Calculated properties

triclinic PtNa2IBr5 (P1, no. 1); rVV10; average volume per atom 29.0 Å³ per atom
orthorhombic TiTa3C4 (Pmmm, no. 47); LDA; average volume per atom 10.6 Å³ per atom
monoclinic Cd4S3Te (Pm, no. 6); PBEsol; average volume per atom 26.8 Å³ per atom
beta-Mg2Si; PET-OMAD-S (machine-learned potential); average volume per atom 21.1 Å³ per atom; vs expt.: volume = 21.34 Å³/atom (diffraction)
rhombohedral Sn3Ge7 (R3m, no. 160); r2SCAN+rVV10; average volume per atom 26.2 Å³ per atom
orthorhombic AlKRbF5 (Pmmm, no. 47); PET-MAD-S 1.6 (machine-learned potential); average volume per atom 16.9 Å³ per atom
tetragonal Hg2BeMgS4 (I-42m, no. 121); PET-OMAD-S (machine-learned potential); average volume per atom 21.2 Å³ per atom
tetragonal Ca2OSe (I-42d, no. 122); PET-OMat-S (machine-learned potential); average volume per atom 22.4 Å³ per atom
trigonal Ga2In4P3As3 (P3m1, no. 156), at 4 GPa; PBEsol; average volume per atom 23.6 Å³ per atom
tetragonal CuAgHf2 (P4mm, no. 99); PBEsol; average volume per atom 17.6 Å³ per atom
trigonal CuAuCo (P3m1, no. 156), +3% isotropic strain within the (11-20) plane; MS-B86bl; average volume per atom 14.2 Å³ per atom
orthorhombic Pd2Nb (Immm, no. 71), at 2 GPa; r2SCAN; average volume per atom 15.4 Å³ per atom